When ruthenium tetraphosphide in C2221, orthorhombic is calculated with DFT-PBEsol, the lowest Γ-point phonon frequency excluding acoustic modes (imaginary reported as negative) is 145.8 cm-1, the orientationally averaged electronic relative permittivity ε_r,∞ is 18.72 and the directionally averaged long-wavelength refractive index is 4.327.
We ran r²SCAN+SOC on Hf2GeN in P63/mmc and found that its heat of formation is -1.18 eV/atom.
When MgCuTeF in P4/nmm, tetragonal is calculated with hybrid DFT (HSE06), the calculated band gap E_g is 0.86 eV.
We ran MEAM (force field) on MnCo4 in I4/m and found that its elastic stiffness constant C44 is 91.24 GPa, its ω_max(Γ) of the simulation cell is 246.9 cm-1, its ν (Hill average) is 0.327, its longitudinal sound velocity v_l (polycrystalline) is 5.763 km s⁻¹, its isotropic aggregate V_S is 2.921 km s⁻¹ and its Debye temperature from elastic wave velocities is 436.3 K.
When Pb2GeSn in P3m1 is calculated with hybrid DFT (HSE06), the cell volume per atom is 35.0 Å3/atom.
We ran DFT (r2SCAN) on ordered Rb0.5K1.5S in P-4m2, tetragonal and found that its directional harmonic mean hole mass ⟨1/m_h*⟩⁻¹ is 3.018 m_e.
When titanium orthosilicate in Cmmm, orthorhombic (external pressure of 10 GPa) is calculated with DFT-PBEsol (remark: without LO-TO splitting), the highest phonon wavenumber at q = 0 (without LO–TO splitting) is 894 cm-1.
When niobium diarsenide in P6422, hexagonal is calculated with hybrid DFT (HSE06) (remark: without LO-TO splitting), the highest phonon wavenumber at q = 0 (without LO–TO splitting) is 206 cm-1. In experiments on NbAs2 (monoclinic, C2/m), the highest zone-centre phonon is 300 cm⁻¹ (single crystal, 10 K, polarized Raman scattering).
When InSbS3 in C2/m, monoclinic is calculated with r²SCAN+rVV10, the directional harmonic mean hole mass ⟨1/m_h*⟩⁻¹ is 0.776 m_e.
We ran DFT-PBEsol on ZrNbMoP3 in R3, rhombohedral (lattice parameters set to TaNbMoP3 values) and found that its average DOS within approximately ±0.2 eV of the Fermi level is 0.192 states/eV per atom.
When ordered Cd0.8Mg0.2S in I-4m2, tetragonal is calculated with SevenNet-l3i5 (machine-learned potential), the B_0 is 52 GPa.
We ran DFT-PBEsol on V5RuSi2 in P-4m2, tetragonal (remark: without LO-TO splitting) and found that its highest phonon wavenumber at q = 0 (without LO–TO splitting) is 389 cm-1.
When δ-gallium selenide (+2% [11-20] uniaxial strain) is calculated with evGW0@r²SCAN, the calculated band gap E_g is 1.74 eV. When GaSe (P63mc) is measured, the band gap is 3.0 eV (film, 2 layers, 77 K, scanning tunnelling spectroscopy).
We ran DFT (r2SCAN) on La3YO6 in Cm, monoclinic and found that its ρ is 6.355 g/cm^3, its avg. NN distance r_NN is 2.343 Å, its cell parameter a is 13.79 Å, its b-axis lattice constant is 3.889 Å, its unit-cell parameter c is 6.684 Å and its lattice angle β of the conventional cell is 118.6 degrees.
When MgZr3 in I4/mmm, tetragonal (-0.75% isotropic strain within the (001) plane) is calculated with r²SCAN+D3(BJ), the calculated band gap E_g is 0.00 eV.
When LaAg4Al2 in I4/mmm, tetragonal is calculated with DFT (r2SCAN), the heat of formation is -0.27 eV/atom.
When HfSSe in P3m1, trigonal is calculated with LDA (VWN), the calculated smallest valence-to-conduction band gap at the same k-point is 0.886 eV.
We ran DFT-PBEsol on Zn3CdS4 in P-43m and found that its ω_max(Γ) of the simulation cell is 318.8 cm-1 and its mixing enthalpy with respect to F-43m ZnS and F-43m CdS is 14.84 meV atom⁻¹.
We ran r²SCAN+rVV10 on InSi2HS in P3m1, trigonal (remark: doubtful: two programs disagree under rev-vdW-DF2) and found that its directional harmonic mean hole mass ⟨1/m_h*⟩⁻¹ is 0.337 m_e.
When CSi3 in P-6m2, hexagonal (+2.25% equibiaxial strain in (0001), other strain components zero) is calculated with SCAN+rVV10, the calculated band gap E_g is 0.00 eV.
When Zn3Cu in Pmmm, orthorhombic is calculated with PET-OMAD-S (machine-learned potential), the B_0 is 101 GPa.
We ran DFT-PBEsol on LaRh2Zn2B in P4/mmm and found that its average DOS within approximately ±0.2 eV of the Fermi level is 0.327 states/eV per atom, its G_Hill is 83.80 GPa, its VRH Young's modulus is 209.5 GPa, its elastic stiffness constant C11 is 317.3 GPa, its elastic stiffness constant C12 is 81.68 GPa and its elastic stiffness constant C13 is 65.00 GPa.
We ran PET-OMAD-S (machine-learned potential) on RhMg in R-3m, rhombohedral and found that its cell volume per atom is 14.6 Å3/atom. In experiments on RhMg (Pm-3m), the volume is 14.88 Å³/atom (diffraction).
When Pb2CdI6 in P-31m, trigonal (external pressure of 3 GPa) is calculated with HISS+SOC, the calculated smallest valence-to-conduction band gap at the same k-point is 2.396 eV.